Calculated properties

Within PBE, a sheet of TiReS3Se is found to have a calculated band gap of 0.00 eV. SnZnO2 in P4mm, No. 99 (at 1 GPa) was studied in PBE+D3(BJ), where its density of states within about 0.4 eV of the Fermi level equals 0.137 states/eV per atom. Ca2BiNbO6 in Amm2, No. 38 was studied in r2SCAN, where its electron effective mass equals 0.82 electron masses. AgYS2 in R-3m was studied in PET-MAD-S 1.6 (machine-learned potential), where its shear modulus (Hill average) equals 19.99 GPa, its Young's modulus (Hill average) equals 55.51 GPa, its elastic constant C11 equals 146.8 GPa, its elastic constant C12 equals 67.95 GPa, its elastic constant C13 equals 58.98 GPa and its elastic constant C33 equals 97.81 GPa. NbCl2Br2 in Cm, No. 8 (at 1.5 GPa) was studied in PBE+D3(BJ), where its longest distance from Br to its first shell of neighbours equals 2.663 Å and its change in volume equals -7.094 %. SnPtS2Se2 in P2/m, No. 10 was studied in PBE+D3(BJ), where its calculated band gap equals 0.28 eV. Within SevenNet-l3i5 (machine-learned potential), AlRhCu2 in P4/mmm, No. 123 is found to have a formation energy of -0.42 eV per atom. Within PBEsol, HfPtSi in Pnma, No. 62 (+2% (001) biaxial strain, out-of-plane dimension fixed) is found to have an energy relative to the unstrained cell of 17.36 meV/atom and a mean in-plane stress, positive in tension of 8.475 GPa. HfSnSSe3 in P3m1, No. 156 was studied in SevenNet-l3i5+D3(BJ) (machine-learned potential), where its bulk modulus equals 37 GPa. Within PBEsol, Zr4CN3 in Pm-3m, No. 221 (biaxially strained by +1.2% in the (001) plane) is found to have a density of 7.094 g/cm³, a mean distance to the nearest neighbour of 2.281 Å, a shortest distance from C to its first shell of neighbours of 2.281 Å, a longest distance from C to its first shell of neighbours of 2.318 Å and a strain normal to the (001) plane of -0.422 %. α-titanium in P6_3/mmc, No. 194 (biaxially strained by +1.6% in the (0001) plane) was studied in PBEsol, where its density of states within about 0.2 eV of the Fermi level equals 1.079 states/eV per atom, its mean Fermi velocity equals 2.707 10⁵ m/s, its energy relative to the unstrained cell equals 3.907 meV/atom and its mean in-plane stress, positive in tension equals 3.105 GPa. When Si0.5Ge0.5 (diamond-type random alloy, Fd-3m) is measured, the highest zone-centre phonon is 490 cm⁻¹ (film, 300 K, Raman scattering). zinc-blende SiGe in F-43m (+1.12% shear strain between [110] and [001]) was studied in Tersoff (force field) (remark: without LO-TO splitting), where its highest zone-center phonon equals 449 cm⁻¹. Within LDA, Sb3B5N8 in P3m1, No. 156 is found to have a density of states within about 0.4 eV of the Fermi level of 0.082 states/eV per atom. Within r2SCAN, ordered InSe0.25S0.75 in Pm, No. 6 is found to have a calculated band gap of 1.65 eV. In the lab, unstrained C (diamond, Fd-3m) shows a band gap of 5.47 eV. carbon in Fd-3m, No. 227 (biaxially strained by +1% in the (001) plane) was studied in HSE06, where its calculated band gap equals 4.98 eV. silica in P6_222, No. 180 (biaxially strained by -3% in the (0001) plane) was studied in non-SCC DFTB (tight binding), where its energy relative to the unstrained cell equals 10.06 meV/atom and its mean in-plane stress, positive in tension equals -4.099 GPa. Within LDA, ZrVS4 in P-3m1, No. 164 (biaxially strained by +1% in the (0001) plane) is found to have a largest spin moment on one atom of 1.030 μB. ordered Sn0.5Ge0.5N in Ima2, No. 46 (+3% (010) biaxial strain, out-of-plane dimension fixed) was studied in PBEsol, where its electron effective mass equals 0.29 electron masses. LuPt5 in P6/mmm was studied in PBEsol, where its formation energy equals -0.59 eV per atom. Cr3GaO in Pm-3m, No. 221 (at 15 GPa) was studied in SevenNet-l3i5 (machine-learned potential), where its volume equals 9.8 Å³ per atom. AuGaBi2 in P4/mmm, No. 123 was studied in PBEsol, where its volume equals 23.7 Å³ per atom. In the lab, unstrained TaIr3 (Pm-3m) shows a volume of 14.70 Å³/atom (diffraction). L12 TaIr3 in Pm-3m (+0.75% biaxial strain in the (001) plane) was studied in PBEsol, where its volume equals 14.8 Å³ per atom. Within HSEsol, ordered TlI0.5Br0.5 in P4/mmm, No. 123 is found to have a calculated band gap of 2.10 eV. Within PBE, Sn2GeS3 in P-3m1 is found to have a formation energy of -0.35 eV per atom.